Within DFT (LDA), ScNbSe4 [P-6m2] (remark: doubtful: it includes the strain energy of another functional's geometry) is found to have an E_f of -0.99 eV per atom.
Within DFT (PBE), ordered Cd0.25Zn0.75S [P3m1, #156] (+1% (0001) biaxial strain) is found to have a calculated minimum direct energy gap of 1.653 eV. In the lab, Cd0.25Zn0.75S (alloy, P63mc) shows a band gap of 3.2 eV (film, optical absorption).
Within DFT (PBE), NbAs [P6_3/mmc, #194] is found to have a calculated density of 7.741 g/cm^3, a nearest-neighbor distance averaged over all atoms of 2.651 Å, a length of lattice vector a of 3.439 Å, a c lattice constant of 7.028 Å and a mean bond length between the As site and its 6 nearest neighbours of 2.651 Å. In experiments on NbAs (tetragonal, I41md), the density is 7.93 g/cm³.
Within DFT (PBE), In3ScO6 [R3, #146] is found to have a me* of 0.25 m_0.
Within CHGNet 0.3.0+D3(BJ) (machine-learned potential), orthorhombic SiSe2 [Ibam] (-0.75% biaxial strain in the (001) plane) is found to have a min. optical phonon freq. at Γ (imag. as negative) of 48.98 cm⁻¹.
Al4As3Sb [R3m] (at 4 GPa) was studied in DFT (PBE), where its length of lattice vector a equals 4.061 Å, its c lattice constant equals 39.89 Å, its calculated density equals 3.974 g/cm^3, its nearest-neighbor distance averaged over all atoms equals 2.460 Å, its smallest first-neighbour distance of arsenic equals 2.436 Å and its first-shell As bond distance (max.) equals 2.468 Å.
Al3NP2 [P3m1, #156] (-1.5% (0001) biaxial strain) was studied in DFT (PBE), where its length of lattice vector a equals 3.580 Å, its c lattice constant equals 9.081 Å, its calculated density equals 2.585 g/cm^3, its nearest-neighbor distance averaged over all atoms equals 2.132 Å, its smallest first-neighbour distance of phosphorus equals 2.280 Å and its first-shell P bond distance (max.) equals 2.358 Å.
Within GLLB-SC, Te2GeO6 [P2_1/c, #14] (+3% uniaxial strain parallel to [001]) is found to have a calculated band gap of 6.11 eV.
Within SevenNet-l3i5 (machine-learned potential), CoNi2Mn [P2/m, #10] (remark: without LO-TO splitting) is found to have a highest phonon wavenumber at q = 0 (without LO–TO splitting) of 329 cm⁻¹.
Within DFT (r2SCAN), Zr3Si3P8 [P-6, #174] (pressure: 10 GPa) is found to have a N(E) within ~0.4 eV of EF of 0.283 states/eV per atom.
Within DFT (PBEsol), ordered Sc0.6In0.4N [R-3m, #166] (-3.6% [0001] uniaxial strain, lateral dimensions fixed) is found to have a hole conductivity effective mass (directional harmonic mean) of 0.581 m_0, an E(ε) − E(0) of 18.72 meV atom⁻¹ and a σ (uniaxial, tension positive) of -14.06 GPa.
TiTaC2 [R3m] (-1% biaxial strain in the (0001) plane) was studied in revPBE, where its calculated band gap equals 0.00 eV.
A sheet of SnGeSb4Se8 was studied in DFT (PBEsol) (remark: doubtful: the gap is so narrow that the bands may be inverted), where its me* equals 0.11 m_0.
Within B3LYP, ZrO2 [P4_2/nmc, #137] is found to have a calculated band gap of 5.99 eV. In experiments on it, the band gap is 5.8 eV (tetragonal).
Within Stillinger-Weber (force field), CdHgZnS3 [P3m1] (-2.4% biaxial strain in the (0001) plane) is found to have a min. optical phonon freq. at Γ (imag. as negative) of 53.91 cm⁻¹.
D03 Cu3Al was studied in DFT (PBE), where its volume per atom equals 12.6 Å³ per atom.
Lu2YN3 [Immm, #71] was studied in DFT (r2SCAN) (remark: doubtful), where its me* equals 0.18 m_0.
Cs3FeF6 [Fm-3m, #225] was studied in hybrid DFT (HSE06), where its calculated band gap equals 5.17 eV.
Within DFT (PBE), LaPd2P2 [I4/mmm, #139] is found to have a calculated density of 7.719 g/cm^3, a nearest-neighbor distance averaged over all atoms of 2.552 Å, a length of lattice vector a of 4.219 Å, a c lattice constant of 9.998 Å and a mean bond length between the La site and its 16 nearest neighbours of 3.232 Å. In experiments on LaPd2P2 (I4/mmm), a = 4.188, c = 9.857 Å.
Within DFT (r2SCAN), Au [Fm-3m] is found to have a N(E) within ~0.2 eV of EF of 0.272 states/eV per atom, a mean Fermi velocity ⟨vF⟩ of 14.16 10⁵ m/s, an isotropic shear modulus μ (Hill approximation) of 18.29 GPa, a polycrystalline Young's modulus (Hill) of 52.78 GPa, a stiffness matrix element C11 of 169.1 GPa and a stiffness matrix element C12 of 147.4 GPa. Experiment gives it a shear modulus of 27.9 GPa (polycrystal, cast block, average over directions, torsion), a Young's modulus of 78 GPa (isotropic), a C11 of 191 GPa (fcc) and a C12 of 157 GPa (single crystal, 298 K, adiabatic).
ordered Zn2Sn0.5Si0.5O4 [I-4, #82] was studied in rigid-ion Morse (force field), where its min. optical phonon freq. at Γ (imag. as negative) equals 95.33 cm⁻¹.
Within PBE0@PBE, Sr2ZrSnO6 [I4/m] is found to have a calculated band gap of 6.78 eV.
Within DFT (PBE), CaS3 [Pmm2, #25] (pressure: 1 GPa) is found to have a mean Fermi velocity ⟨vF⟩ of 13.10 10⁵ m/s.
cubic PbTiO3 [Pm-3m] (at 3 GPa) was studied in GW (G0W0 from LDA), where its calculated band gap equals 2.80 eV.